DFT results

Sr$_4$N$_2$HCl (R$\bar{3}$m) by optB86b-vdW (remark: doubtful: it includes the strain energy of another functional's geometry) → E$_f$ -1.22 eV/atom
sodium hydrogen selenide (P2$_1$/m) by DFT-PBEsol → E$_f$ -0.58 eV/atom; vs measured: NaHSe (phase not stated): formation enthalpy -27.8 kcal/mol (298 K)
rubidium iodate (Pmn2$_1$), on the lattice of CsIO3 by DFT (LDA) → calculated band-gap energy 2.66 eV; vs measured: unstrained RbIO3 (R3m): optical gap 4.0 eV (at an unstated temperature)
Zn4SSeTe2 (Cm) by Stillinger-Weber (force field) → V/N 24.9 Å3/atom
Al6P3AsSb2 (P3m1) by PET-OMAD-S (machine-learned potential) (remark: without LO-TO splitting) → highest optical phonon frequency at Γ 433 1/cm
Zn$_3$PdY$_3$Si$_2$ (P$\bar{6}$2m) by DFT-PBEsol → electrical resistivity at 300 K 50.7 uOhm cm
Cs$_4$HCl$_2$Br (P2/m) by vdW-DF-cx → E$_f$ -1.91 eV/atom
LiVTe2 (P63/mmc), +2% biaxial strain in the (0001) plane, other dimensions held by DFT (r2SCAN) (remark: without LO-TO splitting) → highest optical phonon frequency at Γ 312 1/cm
NaCaLaBr6 (P3), -1.5% biaxial strain in the (11-20) plane by DFT-PBEsol → V/N 26.8 Å3/atom
AlIn$_2$Sc (I$\bar{4}$m2) by AM05 (remark: without LO-TO splitting) → highest optical phonon frequency at Γ 231 1/cm
L12 Rh$_3$Ta, +6.75% shear strain between [110] and [001] by PET-OMat-S (machine-learned potential) (remark: without LO-TO splitting) → highest optical phonon frequency at Γ 254 1/cm
TaMoW8 (P-1) by rev-vdW-DF2 → V/N 16.0 Å3/atom
AuBaSi$_3$ (I4mm) by SevenNet-0 (machine-learned potential) → compression modulus 77 GPa
CaIn2S3O (Cm) by vdW-DF2 → V/N 23.2 Å3/atom
Sn$_3$Co$_2$Mn (Cmmm), +1% biaxial strain in the (100) plane by hybrid DFT (HSE06) (remark: doubtful: it relaxed to a cell whose proportions differ from the given one's by over 8%) → magnetic moment 1.22 μB per atom
AlGaIn2Ca (I-4m2) by r2SCAN+SOC → density of states within about 0.2 eV of the Fermi energy 0.221 states/eV per atom
Cs2SrH4 (I4/mmm) by PBEsol+SOC → calculated minimum direct band gap 2.622 eV
RbAgF5 (C2/m) by PET-MAD-S 1.6 (machine-learned potential) → VRH shear modulus G 15.07 GPa, isotropic Young's modulus in the Voigt–Reuss–Hill (VRH) scheme 37.89 GPa, Hill-averaged Poisson ratio 0.257, longitudinal wave speed c$_L$ in a polycrystal 3.274 km s⁻¹, S-wave velocity of the polycrystalline material 1.872 km s⁻¹, elastic Debye temperature θ$_D$ 246.3 K
Pt2Mo-type VNi2 (Immm) by DFT-PBEsol → V/N 11.0 Å3/atom; vs measured: volume 11.57 Å³/atom (diffraction)
SnK$_2$H$_6$ (Fm$\bar{3}$m) by hybrid DFT (HSE06) → calculated minimum direct band gap 2.659 eV
SnAg$_2$BeTe$_4$ (I$\bar{4}$2m), +2.25% shear strain between [100] and [001] by r2SCAN+D3(BJ)-ATM → density of states within about 0.2 eV of the Fermi energy 0.088 states/eV per atom, strain energy E$_s$ 1.027 meV/atom, shear stress component 0.495 GPa
In$_2$ScN$_3$ (P$\bar{3}$m1), -1% biaxial strain in the (0001) plane by DFT (r2SCAN) → ε$_⊥$ (normal to the (0001) plane) 0.524 %
Al$_5$GaN$_6$ (P3m1), -3% uniaxial strain along [0001], other dimensions held by DFT (r2SCAN) → calculated minimum direct band gap 4.136 eV
AgMgSe$_2$O$_6$ (C2/m) by DFT-PBEsol → density of states within about 0.4 eV of the Fermi energy 0.208 states/eV per atom, VRH shear modulus G 19.86 GPa, isotropic Young's modulus in the Voigt–Reuss–Hill (VRH) scheme 52.35 GPa, Hill-averaged Poisson ratio 0.318, longitudinal wave speed c$_L$ in a polycrystal 4.125 km s⁻¹, S-wave velocity of the polycrystalline material 2.129 km s⁻¹